GGA-PBEsol run on Ru, film, in (10-10) orientation,, thickness ~12 Å, Cu replacing the outermost Ru atoms finished: theoretical E_gap = 0.00 eV
GGA-PBEsol run on CeB6 (Pm-3m), La substituting for Ce, 1 in 4 (remark: doubtful) finished: density of electronic states g(E) within roughly 0.4 eV on either side of the Fermi level = 0.557 states/eV per atom, spin polarization P close to the Fermi level = 45.90 %, total spin moment per cell = 1.574 Bohr magnetons, largest atomic spin magnetic moment = 0.469 Bohr magnetons
SevenNet-0+D3(BJ) (machine-learned potential) run on CuSbPCl (P3m1), sheet, 1 layer finished: ΔEf = -0.13 eV/atom
GGA-PBEsol run on LaCo3NiZn (P-6m2, hexagonal) finished: magnetization M = 0.61 μ_B/atom
GGA-PBEsol run on (100)-oriented PdNiGe2 surface (Pmn2_1, orthorhombic), thickness t = 3.5 Å finished: surface energy γ = 1.31 J/m^2
PBE+D3(BJ) run on LiZnP, film, in (110) orientation,, thickness ~14 Å, Cu replacing the outermost Li atoms finished: theoretical E_gap = 0.56 eV
PET-OMAD-S (machine-learned potential) run on Pb2SeS (P4/mmm) (remark: doubtful: the cell and its end members may not have kept one structure) finished: PbS–PbSe mixing energy (Fm-3m endmembers as reference) = 11.04 meV atom⁻¹
GGA-PBE run on Ba2ZrSnO6 (P4/mmm, tetragonal), neutral O vacancy defect (next to 2 Zr), 30-atom host supercell, chemical potentials taken from the elemental phases finished: formation energy E_f = 6.54 eV
GGA-PBEsol run on GaAl6P7 (Cm), neutral P vacancy (site 3 of 7), 42-atom cell finished: average outward displacement of the defect's nearest neighbors = -0.231 angstrom, largest displacement of a host atom = 0.479 angstrom
rev-vdW-DF2 run on alpha-PbO2-type SnO2 (Pbcn, orthorhombic) finished: mean atomic volume = 12.5 Å³ per atom [experiment: SnO2 (P42/mnm): volume 11.92 Å³/atom (diffraction)]
r²SCAN run on PdNi2Si6 (Fmmm, orthorhombic) finished: mean atomic volume = 14.0 Å³ per atom
revTPSS run on (0001)-oriented hexagonal GeO2 surface, thickness t = 7.6 Å finished: ionisation energy = 8.27 eV
SevenNet-l3i5 (machine-learned potential) run on Ga4C (R-3m, rhombohedral) finished: elastic stiffness coefficient c44 = 13.53 GPa
GGA-PBEsol run on (100)-oriented LiP5 surface (Pna2_1, orthorhombic), thickness t = 10.5 Å (remark: doubtful: it includes the strain energy of another functional's geometry) finished: surface energy γ = 0.70 J/m^2
PET-OMat-S (machine-learned potential) run on Mg2Y Laves phase finished: ΔEf = -0.08 eV/atom [experiment: formation enthalpy -36.01 kJ/mol (calorimetry)]
GGA-PBEsol run on BaCaW2O8 (I-4, tetragonal) finished: unit-cell edge length a = 5.442 angstrom, cell parameter along the c axis = 11.89 angstrom, calculated density = 6.349 g/cm³, average distance from each atom to its closest neighbor = 1.918 angstrom, mean separation ⟨d⟩ between tungsten and its 4 closest neighbors = 1.787 angstrom